Simulation summary

[SevenNet-l3i5 (machine-learned potential)] anti-NiAs-type NbN: volume = 11.0 Å³ per atom [measured: volume = 10.55 Å³/atom (diffraction)]
[PBE+D3(BJ)] TaSbCl [P3m1], at 2 GPa: volume = 20.7 Å³ per atom
[r2SCAN+D3(BJ)] orthorhombic NbW3Se8 [Pmm2]: volume = 20.8 Å³ per atom
[PET-OMAD-S (machine-learned potential)] antifluorite Li2Te [Fm-3m], -1.5% [001] uniaxial strain: volume = 22.2 Å³ per atom [measured: unstrained Li2Te (Fm-3m): volume = 22.93 Å³/atom (diffraction)]
[DFT-PBE] Ta5W2C7 [R-3m], at 2.5 GPa: volume = 10.9 Å³ per atom
[DFT-PBEsol] trigonal In4PSb3 [P3m1]: volume = 32.2 Å³ per atom
[r2SCAN+rVV10] monoclinic Zn4Te3S [Cm]: volume = 25.9 Å³ per atom
[PET-OMAD-S (machine-learned potential)] trigonal CsLiSO [P3m1]: volume = 24.4 Å³ per atom
[DFT-PBEsol] rhombohedral TiAlO3 [R3c]: volume = 9.5 Å³ per atom
[PET-OMat-S (machine-learned potential)] monoclinic RuBi2FeO6 [C2/m]: volume = 12.9 Å³ per atom
[MACE-MPA-0 (machine-learned potential)] YYbAl2O6 [P-3m1]: volume = 12.0 Å³ per atom
[SevenNet-0 (machine-learned potential)] Ni [Fm-3m], -0.75% biaxial strain in the (001) plane: volume = 10.7 Å³ per atom [measured: unstrained Ni (Fm-3m): volume = 10.94 Å³/atom (293 K, diffraction)]